Simulation summary

Compound  Symmetry  experiment  Method  Remark  Result
cubic SrRuO3  -  SrRuO3 (Pnma): ordered moment = 1.4 μB (for Ru, neutron powder diffraction)  revTPSS  -  DOS near EF (about ±0.2 eV) 1.008 states/eV per atom; maximum atom-resolved spin moment 0.000 Bohr magnetons
BaIn2Si2  No. 99  -  DFT (PBEsol)  doubtful  DOS near EF (about ±0.2 eV) 0.174 states/eV per atom